| Formula | Space group | System | Functional | Remark | Volume [Å³/atom] | measured |
|---|---|---|---|---|---|---|
| monoclinic SbAs5S3Se6 | Cm, monoclinic | +3% uniaxial strain along [100] | rev-vdW-DF2 | - | 23.3 | - |
| hexagonal MgHgSe2 | P-6m2, hexagonal | - | DFT (LDA) | - | 25.6 | - |
| tetragonal IrPt3 | P4/nmm, tetragonal | - | DFT-PBEsol | - | 14.8 | - |
| cubic Ti5Ru3 | Im-3m, cubic | - | HSE12s | - | 14.8 | - |
| rhombohedral Hf2InN | R-3m, rhombohedral | - | DFT (r2SCAN) | - | 16.7 | - |
| Zr2Ti2Si3GeTe4 | C2 | - | DFT-PBEsol | - | 19.8 | - |
| cubic Rb2AgBiBr6 | Fm-3m, cubic | -2% uniaxial strain along [111] | PET-OMat-S (machine-learned potential) | - | 37.0 | - |
| monoclinic Sr2SnH8 | C2/m, monoclinic | -1% biaxial strain in the (001) plane | PET-OMAD-S (machine-learned potential) | - | 14.0 | - |
| monoclinic Hf2TiVO8 | C2/m, monoclinic | - | PET-OMat-S (machine-learned potential) | - | 11.6 | - |
| rhombohedral AgNi8In3 | R3m, rhombohedral | at 2.5 GPa | PET-OMAD-S (machine-learned potential) | - | 12.9 | - |
| orthorhombic SnSe2 | Pbcn, orthorhombic | - | DFT (r2SCAN) | - | 29.8 | SnSe2 (P-3m1): volume 25.73 Å³/atom (diffraction) |
| geikielite (MgTiO3) | R-3, rhombohedral | R-3 order with 25% unlike pairs | DFT-PBEsol | - | 10.2 | MgTiO3 (R-3): volume 10.26 Å³/atom (diffraction) |
| monoclinic Ga2SeS | Cm, monoclinic | -3% uniaxial strain along [100] | r2SCAN+D3(BJ) | - | 23.8 | - |
| Tl4SSe | C2/m | -2.4% biaxial strain in the (010) plane | rVV10 | - | 31.4 | - |
| ZrTaSTe3 | P3m1 | -1.5% biaxial strain in the (0001) plane | r2SCAN+D3(BJ) | - | 26.1 | - |
| triclinic C9H4Cl3IO | P-1, triclinic | at 1.5 GPa | rVV10 | - | 13.5 | C9H4Cl3IO (P-1) at ambient pressure: volume 15.76 Å³/atom (296 K, diffraction) |
| tetragonal Ti4RhCo3 | P4/mmm, tetragonal | - | DFT (r2SCAN) | - | 13.7 | - |
| trigonal MgCdZn4O6 | P3, trigonal | -3% biaxial strain in the (0001) plane | MACE-MPA-0 (machine-learned potential) | - | 12.6 | - |
| hexagonal Zr2Pt2GaAl | P-6m2, hexagonal | - | PET-OMat-S (machine-learned potential) | - | 17.4 | - |
| tetragonal AuCuIn2O2Se2 | P-4m2, tetragonal | - | DFT-PBEsol | - | 16.8 | - |
| triclinic Zr2PdS6 | P-1, triclinic | - | r2SCAN+D3(BJ) | - | 20.5 | - |
| tetragonal Sr3HfTiO7 | I4mm, tetragonal | +0.75% biaxial strain in the (110) plane | DFT (r2SCAN) | - | 14.0 | - |
| rhombohedral La2VNiO6 | R-3, rhombohedral | +1% biaxial strain in the (0001) plane | PET-OMat-S (machine-learned potential) | not the ground state | 12.4 | - |
| KAgO2 | Cmcm | - | DFT-PBEsol | - | 18.7 | - |
| tetragonal zircon BiVO4 | I41/amd, tetragonal | +0.75% uniaxial strain along [001] | hybrid DFT (HSE06) | - | 14.3 | unstrained BiVO4 (I41/amd): volume 14.63 Å³/atom (diffraction) |
| C8H4As2 | P21/c | at 2 GPa | r2SCAN+D3(BJ) | - | 12.7 | - |
| MgPd4Cu4 | I4/mmm | - | DFT-PBEsol | - | 13.3 | - |
| triclinic AuHO | P-1, triclinic | - | rev-vdW-DF2 | - | 14.4 | - |
| monoclinic Ge10SiC | Cm, monoclinic | at 4 GPa | hybrid DFT (HSE06) | - | 19.7 | - |
| monoclinic Zr2PtS4Se2 | Cm, monoclinic | - | rev-vdW-DF2 | - | 21.8 | - |
| tetragonal FePt4PdP | P4/mmm, tetragonal | - | DFT-PBEsol | - | 14.6 | - |
| Ga3AlN3P | R3m | - | SevenNet-l3i5+D3(BJ) (machine-learned potential) | - | 12.9 | - |